B2 YIr by GGA-PBEsol (remark: without LO-TO splitting) => ω_max(Γ) 150 cm-1
B2 NiAl, +2.4% [001] uniaxial strain by GGA-PBE (remark: without LO-TO splitting) => ω_max(Γ) 297 cm-1
cubic ZrO2 by vdW-DF-cx (remark: without LO-TO splitting) => ω_max(Γ) 570 cm-1 [experiment: ZrO2 (monoclinic, P21/c): highest zone-centre phonon 753 cm⁻¹ (powder, Raman spectroscopy)]
tetragonal MoSiC2 in P-4m2 by GGA-PBE (remark: without LO-TO splitting) => ω_max(Γ) 685 cm-1